Computed values

HgCd<sub>2</sub>Mg<sub>2</sub>S<sub>5</sub> (R3m, rhombohedral), uniaxially strained by -2.25% along [0001] by PBEsol => length of lattice vector a 4.115 Å, unit cell dimension c 48.69 Å, ρ 4.424 g/cm³, average nearest-neighbor distance ⟨d<sub>NN</sub>⟩ 2.475 Å, smallest first-neighbour distance of sulfur 2.427 Å, longest S bond length in the first coordination shell 2.536 Å
InGaTe2 (R-3m) by r2SCAN+rVV10 => average volume per atom 27.3 A^3/atom
PbSe, sheet by PBEsol => ionization potential 4.42 eV
cubic BZO (Pm-3m, cubic) by PBEsol => average volume per atom 14.7 A^3/atom [lab value: volume = 14.73 Å³/atom (diffraction)]
YAlN2 (R-3m) by PBEsol (remark: without LO-TO splitting) => maximum zone-center phonon frequency (no LO-TO splitting) 622 cm^-1
LaCsCl<sub>4</sub> (R-3m, rhombohedral), 4.5 GPa by SevenNet-0 (machine-learned potential) => average volume per atom 30.0 A^3/atom
AgCu2Ti2 (R3m) by PBE => average volume per atom 15.3 A^3/atom
rock-salt silver(I) chloride (Fm-3m, cubic), -3% equibiaxial strain in (111), other strain components zero by GFN1-xTB (tight binding) => computed lowest direct bandgap 3.253 eV [lab value: unstrained AgCl (Fm-3m): smallest direct gap = 5.1 eV (roughly, at an unstated temperature, from the absorption edge)]
VTiCN (P3m1, trigonal), at the lattice parameters of TiNbCN by LDA (VWN) => magnetic moment 0.00 μB per atom
Ru3Zr2N5 (R-3m) by PET-OMat-S (machine-learned potential) (remark: without LO-TO splitting) => maximum zone-center phonon frequency (no LO-TO splitting) 590 cm^-1
ZnMgO<sub>2</sub> (P4/mmm, tetragonal), +3% equibiaxial strain in (001), other strain components zero by rigid-ion Morse (force field) => strain energy per atom 19.09 meV per atom, direction-averaged in-plane stress σ<sub>ip</sub> (positive for tension) 9.946 GPa
SiGe<sub>3</sub> (R3m, rhombohedral) by PET-OMAD-S (machine-learned potential) => ΔE<sub>f</sub> 0.01 eV per atom
LaNdH6 (R-3m), -3% uniaxial strain along [11-20] by PBE => magnetic moment 0.39 μB per atom
Mg<sub>4</sub>SeTe<sub>3</sub> (P3m1, trigonal), -1.5% equibiaxial strain in (0001), other strain components zero by PET-MAD-S 1.6 (machine-learned potential) => strain energy per atom 3.915 meV per atom, direction-averaged in-plane stress σ<sub>ip</sub> (positive for tension) -1.366 GPa
hexagonal BTO, uniaxially strained by +2% along [0001] by SevenNet-0+D3(BJ) (machine-learned potential) => strain energy per atom 3.889 meV per atom, applied uniaxial stress (σ > 0 for tension) 4.667 GPa
CsH2AsO4 (P21/m), -0.5% uniaxial strain along [100] by PBE (remark: doubtful) => directional harmonic mean hole mass ⟨1/m<sub>h</sub>*⟩⁻¹ 5.835 m_0
SnGaCu<sub>6</sub> (Pmm2, orthorhombic), -1.6% (001) biaxial strain by PBE => computed band-gap energy 0.00 eV
omega-zirconium by PBE => density of states within about 0.2 eV of the Fermi energy 0.945 states/eV per atom
TiWO<sub>4</sub> (Cmmm, orthorhombic), 2 GPa by PBEsol => average volume per atom 10.6 A^3/atom
3C-silicon carbide by revTPSS => computed band-gap energy 1.19 eV [lab value: band gap = 2.39 eV (3C, 298 K)]
potassium nickel trifluoride (KNiF<sub>3</sub>) (I4/mcm, tetragonal) by HSE06 (remark: not the ground state) => computed band-gap energy 5.18 eV [lab value: KNiF3 (cubic perovskite, Pm-3m): band gap = 6.2 eV (approximate value)]
MoWSTe<sub>3</sub> (Imm2, orthorhombic), -3% equibiaxial strain in (010), other strain components zero by rev-vdW-DF2 => direction-averaged in-plane stress σ<sub>ip</sub> (positive for tension) -6.052 GPa
Ga<sub>5</sub>AlAs<sub>6</sub> (P31m, trigonal) by RPBE => computed band-gap energy 0.88 eV
hexagonal dicobalt germanide, 8 GPa by PBE => density of states within about 0.2 eV of the Fermi energy 1.046 states/eV per atom